Calculated properties

Measurements on Lu (P63/mmc) find a bulk modulus of 48 GPa (293 K, adiabatic). r²SCAN gives Lu in P63/mmc a compression modulus of 48 GPa. GGA-PBE predicts that La4Ni3O10 in Cmce has a calculated energy band gap of 0.00 eV. Experimentally, Y2O3 (Ia-3) has a bulk modulus of 145 GPa. PBE0 predicts that bixbyite Y2O3 has a compression modulus of 149 GPa. optB88-vdW gives TiRh3 in Pm-3m a ΔHf of -0.65 eV per atom. In the lab, Li2CdGeS4 (Pmn21) shows an optical gap of 3.1 eV (at an unstated temperature, by diffuse reflectance). BEEF-vdW gives Li2CdGeS4 in Pmn2_1 a calculated energy band gap of 2.34 eV. DFT-LDA predicts that BaY2CuO5 in Pnma (remark: of the electrons alone, at long wavelengths) has a refractive index (RI) of 2.85 and a Δn of 0.878. r²SCAN gives CuAs2O4 in P4_2/mbc an orientation-averaged shear modulus G of 16.9 GPa, a Young's modulus (isotropic average) of 43.7 GPa, an isotropic Poisson's ratio of 0.291, a C11 of 34.3 GPa, a C12 of 27.2 GPa and a C13 of 17.8 GPa. In the lab, KMgF3 (Pm-3m) shows a bulk modulus of 75.1 GPa (adiabatic). r2SCAN+rVV10 predicts that perovskite KMgF3 in Pm-3m has a compression modulus of 81 GPa. Measurements on BaTiO3 (P4mm) find a volume of 12.86 Å³/atom (diffraction). r²SCAN predicts that tetragonal BaTiO3 in P4mm has a cell volume per atom of 13.0 Å3/atom. In the lab, Cd2SiO4 (Fddd) shows a = 6.011 Å (single crystal, single-crystal X-ray diffraction, on the paper's own axes). r2SCAN+rVV10 gives thenardite-type Cd2SiO4 a lattice parameter along the a axis of 5.988 Å, a length of lattice vector b of 9.745 Å and a unit-cell edge length c of 11.862 Å. PBE+D3 gives spinel Ni3S4 (remark: D3 may have made this false) a total magnetic moment per atom of 0.00 μB/atom. As measured, Cr5B3 (I4/mcm) has a = 5.46 Å (Cr5B3 type). r2SCAN0 predicts that Cr5B3 in I4/mcm has a lattice parameter along the a axis of 5.486 Å and a unit-cell edge length c of 10.089 Å. When CdS (P63mc) is measured, the longitudinal speed of sound is 4.5 km/s (single crystal, 300 K, piezoelectrically active mode) and the transverse speed of sound is 1.8 km/s (300 K). When CdS (wurtzite, P63mc) is measured, the Debye temperature is 219 K (0 K). vdW-DF-cx gives zinc-blende CdS a vL of 4.10 km/s, a shear wave velocity of 1.81 km/s and a TD of 205 K. When Sr2Si5N8 (Pmn21) is measured, the optical gap is 4.4 eV (approximate, reflection spectrum). PBE0 gives Sr2Si5N8 in Pmn2_1 (on the r2SCAN structure) a calculated energy band gap of 5.18 eV. Experiment gives Be2C (Fm-3m) a volume of 6.77 Å³/atom (diffraction). optB88-vdW gives Be2C in Fm-3m a cell volume per atom of 6.7 Å3/atom. LAK predicts that cubic BaZrO3 in Pm-3m has a compression modulus of 159 GPa. DFT-LDA gives monoclinic Fe4Al13 a ΔHf of -0.35 eV per atom. In the lab, ReB2 (P63/mmc) shows a = 2.9, c = 7.478 Å (hexagonal, powder). rev-vdW-DF2 predicts that hexagonal ReB2 has a lattice parameter along the a axis of 2.904 Å and a unit-cell edge length c of 7.493 Å. As measured, SrSeO4 (P21/c) has b = 7.34 Å (single crystal, single-crystal X-ray diffraction, on the paper's own axes). LAK predicts that monazite-type SrSeO4 has a lattice parameter along the a axis of 6.898 Å, a length of lattice vector b of 7.376 Å, a unit-cell edge length c of 8.690 Å and a unit cell parameter beta of 127.14 degrees. Experiment gives RbMnF3 (Pm-3m) an electronic permittivity of 2.09 (single crystal, infrared reflectivity at room temperature). HSE predicts that perovskite RbMnF3 (on the r2SCAN+U structure) (remark: on the structure from r²SCAN+U) has a high-frequency dielectric constant of 2.26. vdW-DF-cx gives ZnSb2O6 in P4_2/mnm a ΔHf of -1.48 eV per atom. Experimentally, Gd (P63/mmc) has a saturation moment per atom of 7.55 μB (0 K). RPBE predicts that hcp Gd in P63/mmc has a total magnetic moment per atom of 7.72 μB/atom. Experiment gives Ba3MgNb2O9 (P-3m1) a = 5.776, c = 7.089 Å (hexagonal perovskite, ceramic, 298 K). PBE0 gives Ba3MgNb2O9 in P-3m1 a lattice parameter along the a axis of 5.769 Å and a unit-cell edge length c of 7.082 Å. SCAN gives B2 RhAl in Pm-3m a cell volume per atom of 12.9 Å3/atom.